Calculations on Se substituting for P (site 3 of 6) in In3Ga4P6As (Imm2) (1 in 12) with PET-OMAD-S (machine-learned potential) yield a substitution energy of -0.05 eV. With PBEsol, we obtain for a neutral vacancy on the Ti sublattice (site 1 of 2) in Ti2PdSi2 (C2/m) (30 atoms per supercell, pure elements as reference) a formation energy E_f of 2.79 eV. Calculations on a neutral native Se interstitial in Zn6S5Se (C222) (24 atoms per supercell, pure elements as reference) with PBEsol yield a formation energy E_f of 2.72 eV. Calculations on Sn on the P site (site 1 of 8) in ordered Ga0.625Al0.375P (Pm) (1 out of 16) with r²SCAN+rVV10 (remark: doubtful: the moment doesn't fit the electron count, so bands are partly filled on this k-mesh) yield a total spin moment m_s of the cell of 0.556 Bohr magnetons and a maximum local spin moment of 0.102 Bohr magnetons. With SCAN+rVV10, we obtain for the (101) facet of CrSi (P4/nmm) (10.3-Å-thick slab) (remark: doubtful: it includes the strain energy of another functional's geometry) a surface energy per unit area of 3.07 J m-2. With PBEsol, we obtain for Y4MnGe8 (Pmm2) a unit cell dimension a of 3.965 Å, a lattice parameter b of 4.122 Å and a unit cell dimension c of 15.76 Å. With HSE06+D3, we obtain for Sc2Sb2S3Te3 (Pm) a calculated band gap of 0.57 eV. With HSE06, we obtain for the (110) surface of TiPdZn2 (F-43m) (6.5 Å film) a calculated band gap of 0.00 eV. Calculations on the (110) surface of Mg3ZnAl (C2/m) (8.4 Å film) with HISS yield a work function φ of 3.52 eV. With SevenNet-0 (machine-learned potential), we obtain for CuAgO2 (I4122) a Hill-averaged shear modulus G_H of 11.94 GPa, a Young's modulus E in the Hill approximation of 34.63 GPa, a formation energy referenced to the P42/mmc phases of AgO and CuO of 15.16 meV per atom and an isotropic Poisson ratio (VRH) of 0.451. With HSE06, we obtain for Ti on the Hf site in BaHfN2 (P4/nmm) (1 out of 8) a calculated maximum bandgap in the neighbourhood of the Fermi energy of 2.250 eV and a calculated energy of the lowest unoccupied state relative to the highest occupied state of 2.250 eV. Experiment gives undoped BaHfN2 (P4/nmm) a band gap of 2.17 eV (polycrystal, optical absorption edge). Calculations on the (110) surface of Mg4Ag5Bi (P4/mmm) (9.5 Å film) with r²SCAN+D4+SOC yield a density of electronic states g(E) within roughly 0.2 eV on either side of the Fermi level of 0.301 states/eV per atom. With HISS, we obtain for the (010) facet of CaYO2Cl (C2/m) (5.9-Å-thick slab) an ionization potential (IP) of 6.54 eV. With SevenNet-0 (machine-learned potential), we obtain for Ta4Pt4Si3Ge (Pm) a ΔH_f of -0.70 eV atom⁻¹. Calculations on Ca2Zn3Al (P63/mmc) with rev-vdW-DF2 yield a density of electronic states g(E) within roughly 0.4 eV on either side of the Fermi level of 0.418 states/eV per atom. Calculations on a 2D sheet of NbS2 with PBEsol yield a density of electronic states g(E) within roughly 0.4 eV on either side of the Fermi level of 0.497 states/eV per atom. Calculations on the (110) facet of Ca2BiAs (P4/mmm) (5.0-Å-thick slab) with HSE06 (remark: doubtful) yield a density of electronic states g(E) within roughly 0.2 eV on either side of the Fermi level of 0.249 states/eV per atom. With r²SCAN, we obtain for Sr2PbC3O9 (C2) a calculated density of 4.386 g/cm^3, a mean NN distance of 1.532 Å, a unit cell dimension a of 12.78 Å, a lattice parameter b of 5.233 Å, a unit cell dimension c of 6.625 Å and a conventional unit cell angle β of 106.0 °. With HSE06, we obtain for ZnCd3Si4As8 (C2) a calculated band gap of 1.50 eV. With SG4, we obtain for a neutral Ta-on-Zr antisite defect in Hf2Zr2TaSe10 (P-3m1) (45-atom simulation cell) a density of electronic states g(E) within roughly 0.4 eV on either side of the Fermi level of 0.294 states/eV per atom. With TM, we obtain for the (110) facet of ordered InAs0.5Sb0.5 (Pmc21) (7.7-Å-thick slab) an ionization potential (IP) of 4.79 eV. With PBEsol+DMFT, we obtain for Mn on the Rh site in Zr3Rh2PdAl3 (P31m) (1 out of 6) a long-time d-shell moment in the paramagnet (maximum over sites) of 0.510 Bohr magnetons and a max. d-shell μ_inst of 2.071 Bohr magnetons. Calculations on CuAgAs2O4 (P1) with PBEsol (remark: doubtful: two programs disagree under PBEsol) yield an isotropic Poisson ratio (VRH) of 0.287, a polycrystalline longitudinal elastic wave velocity v_l of 3.119 km s⁻¹, a transverse sound velocity v_t of the polycrystalline aggregate of 1.705 km s⁻¹ and an elastic-constant Debye temperature T_D of 227.3 K. With PBEsol, we obtain for the (100) facet of SrTaIr (P4/nmm) (6.8-Å-thick slab) a surface energy per unit area of 1.53 J m-2.